Calculated properties

Task: estimate the vdW-DF-cx result for Mg2PBr (R3m).
Answer: formation energy -0.84 eV per atom

Task: estimate the PBE result for a two-dimensional (2D) nanosheet of WSe2 (on the lattice of WS2).
Answer: calculated electronic band gap 1.46 eV

Q: What does PBE give for ordered Zr0.5Ti0.5Si2 (F222) (+2.25% shear strain between [010] and [100])?
A: The calculated electronic band gap is 0.00 eV.

Task: estimate the MACE-MPA-0 (machine-learned potential) result for cubic perovskite ScLaO3 (Pm-3m).
Answer: atomic volume 13.5 Å^3/atom
Experimentally, ScLaO3 (Pnma) has a volume of 13.31 Å³/atom (diffraction).

Q: What does PBE give for Fe2ZrO4 (Fd-3m) (on the lattice of Fe2TiO4)?
A: The calculated electronic band gap is 0.00 eV.

Task: estimate the LDA result for Sr2ZrPbO6 (P4/mmm).
Answer: atomic volume 14.3 Å^3/atom

Q: What does r2SCAN+D3(BJ)-ATM give for ZnGeN2 (P-6m2) (on the lattice of ZnSiN2)?
A: The density of states within about 0.2 eV of the Fermi energy is 0.259 states/eV per atom and the mean carrier speed at the Fermi energy is 4.473 10⁵ m/s.

Q: What does HSE06+D3(BJ) give for In2PAs (P3m1)?
A: The calculated minimum direct band gap is 0.908 eV.

Task: estimate the PET-MAD-S 1.6 (machine-learned potential) result for WTeSO9 (P3m1) (remark: without LO-TO splitting).
Answer: maximum zone-center phonon frequency (no LO-TO splitting) 1055 1/cm

Q: What does PBEsol give for Si2N2O (Cmc21) (+2% biaxial strain in the (001) plane) (remark: doubtful)?
A: The total energy per atom referenced to zero strain is 10.13 meV/atom.

Q: What does r2SCAN give for LiZnFeF6 (P-31c)?
A: The maximum atom-resolved spin moment is 4.290 μ_B.

Task: estimate the PBEsol result for SnGeO4 (Cmmm) (+0.75% biaxial strain in the (001) plane).
Answer: d_max from O to its first coordination shell 2.098 Å and (001) out-of-plane strain -0.509 %